- lithium ytterbium silver antimonide (LiYbAg2Sb2) (space group P-3m1, #164), +1.5% biaxial strain in the (0001) plane: v2-sregTM DOS near E_F (about ±0.2 eV) 0.111 states/eV per atom
- layered perovskite Sr2MoO4 (space group I4/mmm), +2% uniaxial strain along [001]: GGA-PBEsol DOS near E_F (about ±0.2 eV) 0.318 states/eV per atom, strain energy per atom 3.262 meV/atom, applied uniaxial stress (σ > 0 for tension) 3.945 GPa
- intermetallic SrCoHgGa2 (space group P4/mmm, #123): vdW-DF DOS near E_F (about ±0.2 eV) 0.618 states/eV per atom
- intermetallic Mg4Pt2PdAg (space group R-3m, #166): LDA DOS near E_F (about ±0.2 eV) 0.323 states/eV per atom
- AsAl3N3Sb (space group Cm, #8), on the lattice of InAl3N3Sb: HISS DOS near E_F (about ±0.2 eV) 0.051 states/eV per atom
- BaMn2Ge2 (space group I4/mmm), +2% biaxial strain in the (001) plane: MVS DOS near E_F (about ±0.2 eV) 0.524 states/eV per atom, spin polarization around the Fermi energy -9.17 %, largest on-site spin moment 3.630 Bohr magnetons; vs measured: unstrained BaMn2Ge2 (I4/mmm): ordered moment 3.6 μB (for Mn, 2 K, neutron diffraction)
- strontium rhodium iron silicide (Sr2RhFeSi2) (space group P-4m2, #115): GGA-PBEsol DOS near E_F (about ±0.2 eV) 0.740 states/eV per atom
- YbScRh2Te2 (space group P-4m2), -0.5% biaxial strain in the (001) plane: GGA-PBEsol (remark: doubtful: two programs disagree under PBEsol) DOS near E_F (about ±0.2 eV) 0.565 states/eV per atom
- Au2AsSe (space group R-3m): BLYP DOS near E_F (about ±0.2 eV) 0.461 states/eV per atom, ⟨v_F⟩ 8.116 10⁵ m/s
- TiSnTaS6 (space group P3m1), on the lattice of TiSnTaSe6: rVV10 DOS near E_F (about ±0.2 eV) 0.477 states/eV per atom
- Ti2NiSi2 (space group P4/mbm), on the lattice of Ti2IrSi2: HSE12+SOC DOS near E_F (about ±0.2 eV) 0.296 states/eV per atom
- Nb2CoAl3 (space group Cmmm): LDA DOS near E_F (about ±0.2 eV) 0.724 states/eV per atom, spin polarization around the Fermi energy -21.34 %, largest on-site spin moment 0.486 Bohr magnetons
- Se (space group Pm-3m, #221): HISS DOS near E_F (about ±0.2 eV) 0.423 states/eV per atom, ⟨v_F⟩ 18.34 10⁵ m/s
- intermetallic Nb4Au3 (space group P6/mmm, #191): HSE DOS near E_F (about ±0.2 eV) 0.837 states/eV per atom, G_H 65.40 GPa, Young's modulus (Voigt–Reuss–Hill average) 176.1 GPa, second-order elastic constant C11 275.9 GPa, second-order elastic constant C12 188.9 GPa, second-order elastic constant C13 116.5 GPa
- C2CuN2Se2 (space group C2/m), at 0.5 GPa: rVV10 (remark: doubtful) DOS near E_F (about ±0.2 eV) 0.380 states/eV per atom, largest on-site spin moment 0.000 Bohr magnetons
- AuSn4InSb4 (space group P2): MGGAC DOS near E_F (about ±0.2 eV) 0.460 states/eV per atom